Simulation summary

crystal & symmetry & system & experimental value & theory & remark & result \\
\hline
ZrCS & C2/m & -2% biaxial strain in the (001) plane & - & GGA-PBE & - & lattice parameter a 7.863 Å; b-axis lattice constant 3.508 Å; length of lattice vector c 6.839 Å; calculated density 5.075 g cm⁻³; average nearest-neighbor distance 1.912 Å; smallest first-neighbour distance of zirconium 2.294 Å \\
CdZnSe$_{2}$ & P$\bar{4}$m2 & - & - & r²SCAN+D3(BJ)-ATM & - & K$_{0}$ 60 GPa \\
AgTe$_{2}$Se & I4/mmm & -4.5% uniaxial strain along [001] & - & GGA-PBEsol & doubtful & DOS near E$_{F}$ (about ±0.2 eV) 0.477 states/eV per atom; E$_{strain}$ 13.13 meV/atom \\
CoCuAl$_{2}$ & P4/mmm & - & - & GGA-PBEsol & - & cell volume per atom 12 Å3/atom \\
SrY$_{2}$SnO$_{6}$ & R32 & - & - & GGA-PBE & - & calculated density 5.123 g cm⁻³; average nearest-neighbor distance 2.114 Å; lattice parameter a 5.958 Å; length of lattice vector c 15.19 Å; mean Y-site bond distance (CN = 3) 2.164 Å \\
AuCu & P6$_{3}$/mmc & - & - & vdW-DF & - & computed band-gap energy 0.0 eV \\
InGa2AlP4 & Cm & - & - & GGA-PBE & - & cell volume per atom 22 Å3/atom \\
Ir$_{2}$PtNiSi$_{4}$ & Pm & - & - & GGA-PBE & - & enthalpy of formation -0.6 eV/atom \\
LaVS$_{4}$ & P2/m & - & - & DFT-LDA & - & magnetic moment 0.3 μB/atom \\
HgCr$_{2}$Al$_{2}$O$_{7}$ & C2/c & - & - & PBE+U & - & magnetic moment 0.5 μB/atom \\
Sn$_{2}$Si$_{3}$Ge$_{5}$ & Imm2 & - & - & PBE0@PBE & - & computed band-gap energy 1.4 eV \\
InAuO & Cmme & - & - & DFT-LDA & doubtful: it includes the strain energy of another functional's geometry & enthalpy of formation -0.4 eV/atom \\
Sn$_{2}$GeSi & P$\bar{4}$m2 & -0.5% biaxial strain in the (001) plane & - & GGA-PBEsol & - & E$_{strain}$ 0.429 meV/atom; mean biaxial stress (tension positive) -0.468 GPa \\
Li$_{2}$NaCrF$_{6}$ & Fm$\bar{3}$m & - & - & GGA-PBE & - & cell volume per atom 13 Å3/atom \\
Co$_{7}$Cu & C2/m & +1% uniaxial strain along [001] & - & AM05 & - & magnetic moment 1.4 μB/atom \\
B2 LuIr & - & +1% biaxial strain in the (001) plane & unstrained LuIr (Pm-3m): volume = 18.46 Å³/atom (diffraction) & r²SCAN & - & cell volume per atom 19 Å3/atom \\
YCo$_{9}$Al$_{2}$ & I4$_{1}$/amd & - & - & GGA-PBE & - & cell volume per atom 13 Å3/atom \\
Sn$_{3}$S$_{2}$Se$_{4}$ & C2/m & - & - & r²SCAN+rVV10 & - & computed smallest direct gap 0.935 eV \\
Pd$_{2}$GeSi & Pmn2$_{1}$ & - & - & GGA-PBE & - & calculated density 8.233 g cm⁻³; average nearest-neighbor distance 2.499 Å; lattice parameter a 3.449 Å; b-axis lattice constant 5.830 Å; length of lattice vector c 6.290 Å; mean Pd-site bond distance (CN = 10) 2.734 Å \\
LiNaClBr & R3m & - & - & GGA-PBE & without LO-TO splitting & top zone-centre optical mode 287 cm-1 \\
Pt$_{2}$GeSi & Pmc2$_{1}$ & +1% biaxial strain in the (001) plane & - & DFT-LDA & - & DOS near E$_{F}$ (about ±0.2 eV) 0.241 states/eV per atom \\
BST50 & I4mm & - & BaSrTi2O6 (alloy, Pm-3m): smallest direct gap = 3.96 eV (film, optical transmittance) & PBEsol+U & - & computed smallest direct gap 2.071 eV \\
Cd$_{8}$S$_{5}$Se$_{3}$ & P3m1 & - & - & GGA-PBEsol & - & m$_{h}$* (harmonic average over directions) 0.294 m_e \\
TiTaRe$_{2}$ & Pmmm & - & - & PET-OMAD-S (machine-learned potential) & - & lowest optical phonon frequency at Γ (imaginary shown as negative) 104.8 cm-1 \\